Simulation summary

revPBE predicts that monoclinic RuPtCu2Al8 [C2] (+1% biaxial strain in the (001) plane) has a density of states within about 0.4 eV of the Fermi energy of 0.452 states/eV per atom. DFT (PBE) predicts that a two-dimensional structure of SnSe (-1% biaxial strain in its plane) has a directionally averaged hole effective mass (harmonic mean) of 0.118 m_e, a strain energy of 1.545 meV atom⁻¹ and a mean in-plane 2D stress (positive = tensile) of -0.525 N/m. rev-vdW-DF2 predicts that trigonal Ge2Pb5C5 [P3m1] has a mean atomic volume of 18.9 Å³ per atom. SCAN gives h-MgO [P63/mmc] (-2.4% biaxial strain in the (11-20) plane) (remark: without LO-TO splitting) a highest-frequency Γ mode without LO–TO splitting of 608 1/cm. Experimentally, unstrained MgO (rocksalt, Fm-3m) has a highest zone-centre phonon of 396.5 cm⁻¹ (single crystal, 295 K, infrared reflectance). r2SCAN meta-GGA gives a two-dimensional structure of CoBr2 (on the lattice of CoCl2) a maximum atom-resolved spin moment of 2.566 μB. PBE+D3 gives orthorhombic Mg3CdN2I2 [Cmm2] an E_f of -0.69 eV atom⁻¹. DFT (PBEsol) predicts that trigonal AgAuI2 [P3m1] has a directionally averaged hole effective mass (harmonic mean) of 0.188 m_e. DFT (PBE) predicts that monoclinic Mg2GeSiO6 [Cc] (+2.4% uniaxial strain along [010]) has a mean atomic volume of 11.9 Å³ per atom. PBE+D4 gives monoclinic NaBiO2 [C2/c] (-0.75% uniaxial strain along [001]) an average electron effective mass of 0.36 m_e. MS2 gives trigonal Ti2CrCN2 [P-3m1] (remark: doubtful: it includes the strain energy of another functional's geometry) an E_f of -1.17 eV atom⁻¹. DFT (PBE) predicts that AgInPCl [P3m1] (+1.5% biaxial strain in the (10-10) plane) has a c-axis length of 7.191 Å, a mass density of 4.335 g cm⁻³, an average nearest-neighbor distance ⟨d_NN⟩ of 2.506 Å, a shortest Cl nearest-neighbour distance of 2.661 Å, a longest Cl bond length in the first coordination shell of 2.821 Å and a strain along the (10-10) plane normal of -1.195 %. MEAM (force field) predicts that L10 CoPd has an energy relative to the ordered R-3m structure of -23.68 meV atom⁻¹. LAK gives δ-VN a density of states within about 0.2 eV of the Fermi energy of 0.850 states/eV per atom and a ⟨v_F⟩ of 4.283 10⁵ m/s. DFT (PBEsol) predicts that tetragonal CoCuAl3 [I4mm] has a mean atomic volume of 12.9 Å³ per atom. revPBE+D3(BJ) gives B1 LiCl (at 4.5 GPa) a directionally averaged hole effective mass (harmonic mean) of 1.175 m_e. DFT (PBEsol) gives tetragonal BaSrHf2O6 [P4/mmm] (+3% biaxial strain in the (001) plane) a mean atomic volume of 14.7 Å³ per atom.